First-principles data

compound	symmetry	case	theory	remark	result	experiment
gaseous B(SiH3)2	-	name: bis(silyl)boron	ωB97X-D3(BJ)	-	Hirshfeld charge of the boron atom -0.03 e; Hirshfeld charge on each silyl ligand 0.01 e; Hirshfeld spin density on B 0.67; Hirshfeld spin population on each silyl ligand 0.17	-
H-containing amorphous SiBCN (8 at.% H, simulated as Si₂₈B₂₄N₅₄C₈H₁₀)	-	reaction Si-N + NH3 → Si-NH2 + H-N of one molecule with one Si-N bond, local geometry of one site picked for low-energy transition and final states: 1.84 Å bond from the attacked Si (4 N ligands) to the leaving N (bound to 3 Si, angles to the bond 108° and 129°)	r2SCAN+rVV10	barely checked against measurements; the glass is a bond-switching model; this glass's gap and easiest reactions may be those of defects; probably about 0.2 eV too low, to judge by coupled cluster on molecules	E(TS) − E(free molecule) − E(empty glass) -0.75 eV; E_a (from the molecule's lowest state next to the bond) 0.66 eV	-
gas-phase dissociative ionization e⁻ + tBuBr → CH3CBrCH3⁺ + CH3 + 2 e⁻	-	parent molecule: tert-butyl bromide	CCSD(T)//ωB97X-D3(BJ)	-	thermochemical onset at 0 K 10.99 eV	-
gaseous TiCp2Cl⁻	-	triplet, anion of: chlorobis(cyclopentadienyl)titanium	r2SCAN-D4//ωB97X-D3(BJ)	the singlet is spin-contaminated, so the true gap may differ much	electronic energy of the singlet state with respect to the triplet state 0.16 eV	-
hexagonal GaN	-	Ga-site Mg, charge 0, spin 1/2, about C1 symmetry, nucleus: Ga with 4 N at 1.91 to 1.96 Å, 3.8 Å from the atom with the most spin, mean of 2 alike	r2SCAN on HSE06 geometries	may not be the lowest state of this charge; the cell is far too small for this state	⁶⁹Ga nuclear quadrupole coupling eQV_zz/h -11.1 MHz; Voronoi atomic spin population ρ 0.000 electrons	-
Gd,Ce-codoped polar orthorhombic (Pca2_1) HfO₂ with Gd on 12.5% and Ce on 6.25% of the cation sites and compensating vacancies on 3.12% of the O sites	-	stress-free, one Hf₂₆Gd₄Ce₂O₆₂ SQS, monodomain, 1 = long axis, 3 = polarization direction with fluorite as the nonpolar reference	r2SCAN+rVV10	not checked against measurements; the polar phase is strongly distorted	33 component of the piezoelectric strain tensor d -0.8 pm/V; 31 component of the piezoelectric strain tensor d -0.1 pm/V; 32 component of the piezoelectric strain tensor d -1.1 pm/V; 15 component of the piezoelectric strain tensor d 3.4 pm/V; 24 component of the piezoelectric strain tensor d 7.2 pm/V; d33,f (clamped film, along c) -1.26 pm/V	-
gaseous IrHF⁻	-	triplet, anion of: fluorohydridoiridium	PBE0-D3(BJ)//ωB97X-D3(BJ)	the singlet is spin-contaminated, so the true gap is probably about twice this	electronic energy of the singlet state with respect to the triplet state 0.43 eV	-
one strontium atom on an unsupported, defect-free monolayer of GaS	-	-	RPBE on r2SCAN+rVV10 geometries	the same calculation in r2SCAN+rVV10 missed its lab check	E_sheet + E_free atom − E_sheet+atom at the most stable site 1.03 eV; transition-state energy for penetration relative to the free atom 2.69 eV	-
fluorinated α-Al₂O₃(0001) (15.3 bridging F nm⁻²) after exchange of 2.2 O nm⁻² for 2 F apiece	-	removal of one surface atom as AlF3(g), cell area 1.37 nm²	rev-vdW-DF2//r2SCAN+rVV10	not checked against measurements; a rebuilt layer, which a real surface needn't reach; an upper bound	ΔE_removal at the most favorable site found, with any ligands drawn from the surface 2.83 eV	-
NH3 adsorbed on Ru(0001) precovered with 0.6 cymene per nm²	-	1.59 nm² cell, cymene: p-cymene	r2SCAN+rVV10//rev-vdW-DF2	the same calculation in rev-vdW-DF2 missed its lab check on clean surfaces	ΔE_ads (negative for stable adsorption) -1.13 eV	-
adsorbate-free Ge(100) with buckled Ge-Ge dimers in a p(2×2) arrangement	-	Cl atom (in Cl3Hf; bonded to Hf, and to Ge of the surface) of the adsorbed product of the step HfCl4 → HfCl3* + Cl*, coverage 0.78 × 10¹⁴ cm⁻²	HSE06 ΔSCF on r2SCAN+rVV10 geometries	its lab check passed, but had no case like this; the product may have lower forms	Cl 2p3/2 XPS peak position on a binding-energy scale zeroed at the adsorbate-free surface's vacuum level and calibrated with one measured line 204.16 eV	-
BN	F4̄3m	N-site H, 1×10²⁰ cm⁻³ defects in the -2 charge state, H displaced on relaxation into an interstitial–vacancy-like pair, without phonon–carrier scattering	PBEsol (partly with r2SCAN force constants) + T-matrix and Boltzmann transport	the same calculation in r2SCAN missed its lab check on dopants that give free carriers; the defect's scattering is probably a little low; from a small supercell, whose images affect the defect strongly; rough, as a distortion around the defect is nearly unstable	phonon thermal conductivity k_ph at room temperature for a Casimir length of 20 nm 54.0 W m-1 K-1; phonon thermal conductivity k_ph at room temperature for a Casimir length of 100 nm 122 W m-1 K-1; phonon thermal conductivity k_ph at room temperature for a Casimir length of 1000 nm 214 W m-1 K-1	-
gaseous OsO3F2	-	name: difluorotrioxoosmium	binary-encounter-Bethe (BEB) theory on Hartree-Fock orbitals with an ωB97M-V threshold	not checked against measurements; its ionization threshold is unsure; Hartree-Fock's electronic state may differ from DFT's	k_ion (Maxwellian electrons, k_BT = 2 eV) 1.8e-17 m³/s; k_ion (Maxwellian electrons, k_BT = 3 eV) 3.1e-16 m³/s; k_ion (Maxwellian electrons, k_BT = 5 eV) 3.8e-15 m³/s; k_ion (Maxwellian electrons, k_BT = 10 eV) 3.3e-14 m³/s	-
cyclo[CH2CH2CH2CHCH] adsorbed on Si-terminated Mo5Si3(110)	-	-	rev-vdW-DF2	this method missed its lab check	ΔE_ads (negative for stable adsorption) -1.55 eV; ΔE_f [CH₄(g)/H₂(g) reference] 3.26 eV	-
amorphous SiO₂ surface with an OH density of 4.1 nm⁻²	-	etch step (*O)2Si(OH)2 + H2O(g) + H2O(g) → (*O)Si(OH)3 + *OH + H2O(g) (H2O breaking the Si-O back bond, with a second H2O as the proton's relay), starting geometry around one Si atom: Si-O bonds of 1.60, 1.63, 1.64 and 1.64 Å, in a cell of 1.45 nm²	RPBE//r2SCAN+rVV10	r2SCAN+rVV10 missed its lab check on barriers; a higher saddle may lie on the way; one patch of a glass that a learned potential made; one site of one small amorphous model; the surface is metastable, as it has a lower form	forward activation barrier starting from the adsorbed reactant 1.58 eV; relative energy of the transition state, with the separated reactants as zero 0.92 eV	-
SiCl₃N(CH₃)₂* dissociation to SiCl₂N(CH₃)₂* + Cl* on Si-terminated PtSi(011) (cell axes ordered b < a < c)	-	-	rev-vdW-DF2	-	Si–Cl distance in the transition state, breaking bond 2.15 angstrom; ν_imag of the transition state (magnitude, slab frozen) 116 cm⁻¹; net adsorbate charge at the transition state from Bader analysis -0.24 e; change in forward activation energy on including zero-point energy -0.03 eV	-
InGaZnO₄ (amorphous, low density, 5.24 g/cm³)	-	O atom (bonded to 1 In, 1 Ga and 1 Zn at 1.84 to 2.05 Å), quenched sample no. 7, free of defects	r2SCAN with semicore states	such values missed their lab check; a learned potential made the glass	¹⁷O quadrupole coupling C_Q (eQV_zz/h) 4.83 MHz	-
amorphous multicomponent oxide with In, Ga and Zn cations in a mole ratio of 3:2:1	-	O atom (bonded to 2 In and 1 Ga; 3.44 Å from the defect) at interstitial H (charge -1; as a hydroxyl; nearest metals In at 2.6 Å, In at 2.7 Å, In at 2.9 Å, In at 2.9 Å and Ga at 3.2 Å)	r2SCAN	not checked against measurements; a learned potential made the glass; it may ionize in a larger cell; metals trap two of the electrons, and in HSE06 such forms are almost never as stable as charge +1; without the cell's charged background, about 0.2 eV higher per unit of positive charge; with the core hole its sign may differ	initial-state O 1s core-level binding energy shift relative to the O average in the defect-free film -0.15 eV; defect-induced initial-state shift in the O 1s binding energy of the same atom -0.08 eV	-
otherwise H-covered Si(001)-2×1	-	band of the umbrella of SiH3 bonded to Ge (2 modes per cell) at the reacting site after the step Si2H6(g) → SiH3* + SiH3* (at the two atoms of one dimer (bare Ge and bare Ge)), 2.4 nm² cell	rev-vdW-DF2	the product may have lower forms	intensity-weighted ⟨ν̃_harm⟩ 823 cm⁻¹	-
surface reaction CH₄* → CH₃* + H* on the Si-terminated MnP-type RhSi(011) surface (axes b < a < c)	-	-	harmonic transition-state theory on RPBE//rev-vdW-DF2	-	log10 of the forward rate constant in s⁻¹ at 200 °C -2.6; log10 of the forward rate constant in s⁻¹ at 300 °C -0.3; log10 of the forward rate constant in s⁻¹ at 400 °C 1.2; log10 k_b (s⁻¹ per site, unit coverages) at 300 °C -0.2; reactive sticking coefficient at 300 °C (log10) -13.8	-
In-Ga-O in the amorphous phase (In:Ga at. ratio 1:2)	-	Ga atom (bonded to 5 O; 3.90 Å from the defect) at interstitial H (charge -1; as H on metal; nearest metals Ga at 1.5 Å, Ga at 2.2 Å, Ga at 2.8 Å, Ga at 3.1 Å and Ga at 3.7 Å)	r2SCAN	not checked against measurements; a learned potential made the glass; usually not the lowest form at this charge; includes a lasting rearrangement of the glass; without the cell's charged background, about 0.2 eV higher per unit of positive charge; with the core hole its sign may differ	initial-state Ga 1s core-level binding energy shift relative to the Ga average in the defect-free film 0.02 eV; defect-induced initial-state shift in the Ga 1s binding energy of the same atom 0.00 eV	-
Yb-doped wurtzite GaN with Yb on 8.33% of cation sites	-	zero pressure, one Ga₄₄Yb₄N₄₈ SQS, single-domain state	PBEsol	not checked against measurements	piezoelectric constant e33 1.03 C/m2; piezoelectric constant e31 -0.48 C/m2; piezoelectric constant e15 -0.29 C/m2; thin-film piezoelectric stress constant e31,f (clamped) -0.81 C/m2	-
Na₂AuSn₃	P6₃/mmc	-	r2SCAN	-	unit-cell edge length a 9.668 angstrom; lattice parameter c 7.578 angstrom	a = 9.585, c = 7.516 Å (single crystal, single-crystal X-ray diffraction)
complex of Nb(CH₃)F₄ with Al(CH₃)₂F formed when NbF₅ and Al(CH₃)₃ exchange ligands in the gas phase	-	spin-zero state	ωB97X-D3(BJ)	-	interatomic distance R(Nb-F) for the bond cleaved during the reaction 2.13 angstrom; Nb-F Mayer bond order (bond broken by the reaction) 0.37; interatomic distance R(Al-C) for the bond cleaved during the reaction 4.37 angstrom; Al-C Mayer bond order (bond broken by the reaction) 0.00; Nb–C distance (bond formed in the reaction) 2.11 angstrom; Nb-C MBO (bond formed on reaction) 1.16	-
atomic Cl adsorbed on Si0.5Ge0.5(100)-(2×1), with one Cl on each dimer atom	-	coverage of 0.82 × 10¹⁴ cm⁻²	ωB97M-V//r2SCAN+rVV10	not checked against measurements; distant slab atoms move, so it may depend on the cell's size; one random arrangement of the alloy; a bond of the surface opens	binding energy to the surface (negative if bound) -1.85 eV; ΔE_ads relative to ½ Cl₂(g) -0.60 eV	-
cuprite (Cu₂O)	-	Cu-site Pd	r2SCAN with HSE06 band edges	-	ZPL of the conduction-band-to-defect transition (initial charge state +1) 1.31 eV; E_rel (e⁻ capture at q = +1) 0.04 eV; photoluminescence linewidth at room temperature for recombination of a conduction-band electron with the defect in charge state +1 0.10 eV	-
Si₅₂N₅₆H₁₆ model of Si-rich a-SiN:H with 13% hydrogen content	-	reaction Si-N + HF → Si-F + H-N of one molecule with one Si-N bond, one scissile bond of 1.75 Å, chosen for a low-energy TS, Si under attack linked to 3 N and 1 Si, leaving-group N linked to 3 Si at 113° and 116° to the scissile bond	PBE0-D3(BJ) on r2SCAN+rVV10 geometries	the glass is a bond-switching model	calculated E_g(Γ) before the molecule arrives 4.09 eV; calculated zone-centre energy gap of the cell before the neighbouring molecule reacts 4.08 eV	-
B-Ta₂O₅	-	As interstitial	r2SCAN with HSE06 band edges	a lower state may be missing; the host's gap is unsure	(+3/-1) defect level above the top of the valence band 3.60 eV; (+3/-1) defect level below the bottom of the conduction band 1.14 eV	-
V_N near the interface of SiO₂ and Si₃N₄, with SiO₂ on top	-	z = 1.1 Å into a-Si₃N₄ (z = 0 at interface 2), bonding neighbors: 3 Si	HSE06	one site in one model; the defect moves or rebonds away from this site	net spin moment of the cell at charge -1 0.00 μB; closest Si–Si distance across the vacancy at charge -1 2.75 angstrom	-
oxygen vacancy with 2 incorporated hydrogen atoms near the interface of amorphous Al₂O₃ on amorphous InGa₃Zn₂O₈	-	in the amorphous InGa₃Zn₂O₈, 2.6 Å away from interface 1	HSE06	one site in one model; the passivant doesn't stay bonded at the defect; its depth differs with its charge; this method missed its lab check	one third of the trace of the 67Zn hyperfine tensor A, atom with the most spin, charge state +3 305.9 MHz	-
Si₄O₅N₂-on-silicon system with (001) substrate orientation	-	O atom (bonded to 2 Si at 1.63 to 1.65 Å with an angle of 121°; 3.4 Å from the defect's centre; 1.8 Å into the Si from the interface) at a Si dangling bond (backed by three Si, a model of the Pb1 centre) (charge 0; spin moment 1 μB; 1.1 Å into the Si from the interface) in a stack	PBEsol ΔSCF on HSE06 geometries	atoms' shifts narrowly missed their lab check; one small model of the interface	initial-state contribution to the O 1s core-level shift relative to the same atom without the defect 0.00 eV; O 1s ΔBE, final-state part (with defect minus without, same atom) -0.07 eV	-
elementary step SiCl₂OCH(CH₂N(CH₃)₂)(CH₃)* → dmap* + SiCl₂* on NiSi(111) with Ni/Si termination	-	dmap: 1-dimethylamino-2-propoxide	RPBE//rev-vdW-DF2	not checked against measurements	reaction energy with each species adsorbed separately -0.50 eV	-